Calculated properties

formula  space group  lab value  functional  volume [Å³/atom]
wurtzite GaN  P63mc  volume = 11.52 Å³/atom (diffraction)  PET-MAD-S 1.6+D3(BJ) (machine-learned potential)  11
Zr$_4$Co$_7$Ge$_6$  Im-3m  -  SevenNet-0 (machine-learned potential)  14
CuGaS$_2$  P6$_3$/mmc  CuGaS2 (I-42d): volume = 18.72 Å³/atom (diffraction)  PBEsol  19
KInHf$_2$O$_6$  P4/mmm  -  PBEsol  13